{"formula": "SiGe", "sg": "P-4m2", "case": "+3% uniaxial strain along [100]", "xc": "DFT-LDA", "energy relative to the unstrained cell [meV/atom]": 8.140, "uniaxial stress, positive in tension [GPa]": 3.997}
{"formula": "delafossite ScCuO2", "sg": "R-3m", "case": "uniaxially strained by -1.2% along [0001]", "xc": "rigid-ion Morse (force field)", "energy relative to the unstrained cell [meV/atom]": 2.767, "uniaxial stress, positive in tension [GPa]": -5.829}
{"formula": "L12 Ni3Ge", "xc": "PET-OMat-S (machine-learned potential)", "lowest optical phonon at the zone centre (negative if imaginary) [cm⁻¹]": 165.3}
{"formula": "BaCa3CdTe5", "sg": "Cm", "xc": "HSE06 hybrid DFT", "remark": "doubtful: it includes the strain energy of another functional's geometry", "formation energy [eV/atom]": -1.5}
{"formula": "Ag2CO3", "sg": "P21/m", "experiment": "volume 12.57 Å³/atom (diffraction)", "xc": "HSE06 hybrid DFT", "volume [Å³/atom]": 14}
{"formula": "Au1 In5 S4 Se4", "sg": "P-42m", "xc": "HSE06 hybrid DFT", "theoretical band gap [eV]": 0.9}
{"formula": "TlGaSSe", "sg": "P63mc", "case": "+3.6% biaxial strain in the (0001) plane", "xc": "DFT-LDA", "lowest optical phonon at the zone centre (negative if imaginary) [cm⁻¹]": 19.53}
{"formula": "Au7 Pd1", "sg": "Fm-3m", "xc": "LDA+SOC", "density of states within about 0.2 eV of the Fermi level [states/eV per atom]": 0.334}